| compound | symmetry | system | functional | remark | result | expt. |
|---|---|---|---|---|---|---|
| vanadium(V) oxide | P2_1/c, monoclinic | N_O (site 3 of 3), with 5% nitrogen | HSE06+D3(BJ) | doubtful | calculated largest eigenvalue gap in the neighborhood of the Fermi level 2.408 eV | undoped V2O5 (Pmmn): band gap = 2.23 eV |
| Zr3SiO8 | I-42m, tetragonal | Va_Zr^0 (8-fold site), cell size N_atoms = 24 | OFR2 | - | calculated largest eigenvalue gap in the neighborhood of the Fermi level 3.500 eV; calculated HOMO-LUMO gap 0.000 eV | - |
| Cr2Se2ClI | Pmm2, orthorhombic | S_I, 1 out of 4 | hybrid DFT (HSE06) | - | calculated largest eigenvalue gap in the neighborhood of the Fermi level 0.700 eV; calculated HOMO-LUMO gap 0.700 eV; cell spin magnetic moment 23 Bohr magnetons; largest single-site spin moment (m_max) 3.136 Bohr magnetons | - |
| cinnabar (mercuric sulfide) | - | C_S, 1 out of 12 | CAM-B3LYP | doubtful | calculated largest eigenvalue gap in the neighborhood of the Fermi level 4.107 eV | undoped HgS (P3121): band gap = 2.0 eV (red form) |
| Mg2Pb5S7 | C2/m, monoclinic | Va_S^0 (site 3 of 4), cell size N_atoms = 42 | r²SCANh | - | calculated largest eigenvalue gap in the neighborhood of the Fermi level 0.676 eV; calculated HOMO-LUMO gap 0.676 eV | - |
| Sr3Ga3N5 | P-1, triclinic | - | PBEsol+D3 | - | calculated largest eigenvalue gap in the neighborhood of the Fermi level 1.488 eV; calculated HOMO-LUMO gap 1.488 eV | - |
| Cd3HgZn2Te6 | P1 | - | hybrid DFT (HSE06) | - | calculated largest eigenvalue gap in the neighborhood of the Fermi level 1.280 eV; calculated HOMO-LUMO gap 1.280 eV | - |
| BaRh4O8 | R-3m, rhombohedral | Se_O (site 1 of 2), 1 out of 16 | DFT (PBEsol) | - | calculated largest eigenvalue gap in the neighborhood of the Fermi level 0.784 eV; calculated HOMO-LUMO gap 0.000 eV | - |
| Cd3Ga2GeO8 | Cm, monoclinic | Va_O^0 (site 2 of 8), cell size N_atoms = 28 | DFT (LDA) | - | calculated largest eigenvalue gap in the neighborhood of the Fermi level 0.513 eV; calculated HOMO-LUMO gap 0.513 eV | - |
| TlGaF6 | R-3, rhombohedral | Va_F^0, cell size N_atoms = 32 | DFT (LDA) | - | calculated largest eigenvalue gap in the neighborhood of the Fermi level 1.852 eV; calculated HOMO-LUMO gap 0.000 eV | - |
| ScSb3Se3Te3 | Cm | Bi substituting for Sb (site 2 of 3), 1 in 9 | r²SCAN+D3(BJ) | - | calculated largest eigenvalue gap in the neighborhood of the Fermi level 0.531 eV; calculated HOMO-LUMO gap 0.531 eV | - |
| ordered In0.4Al0.6N | I-4m2, tetragonal | O_i^0, cell size N_atoms = 50 | DFT (LDA) | - | calculated largest eigenvalue gap in the neighborhood of the Fermi level 1.430 eV; calculated HOMO-LUMO gap 1.430 eV | - |
| Pb2Ti4O9F2 | C2/m, monoclinic | Va_F^0, cell size N_atoms = 34 | hybrid DFT (HSE06) | doubtful: the run may have ended in a false, metastable or unconverged electronic or spin state | calculated largest eigenvalue gap in the neighborhood of the Fermi level 3.712 eV; calculated HOMO-LUMO gap 0.000 eV | undoped Pb2Ti4O9F2 (C2/m): optical gap = 3.0 eV (at an unstated temperature, by diffuse reflectance spectroscopy) |
| PbGe2Br6 | R-3m, rhombohedral | - | hybrid DFT (HSE06) | - | calculated largest eigenvalue gap in the neighborhood of the Fermi level 2.872 eV; calculated HOMO-LUMO gap 2.872 eV | - |
| Zn2SiO5 | Imm2, orthorhombic | - | hybrid DFT (HSE06) | - | calculated largest eigenvalue gap in the neighborhood of the Fermi level 4.413 eV; calculated HOMO-LUMO gap 4.413 eV | - |
| Y4HfZrO10 | P-1, triclinic | - | hybrid DFT (HSE06) | - | calculated largest eigenvalue gap in the neighborhood of the Fermi level 6.046 eV; calculated HOMO-LUMO gap 6.046 eV | - |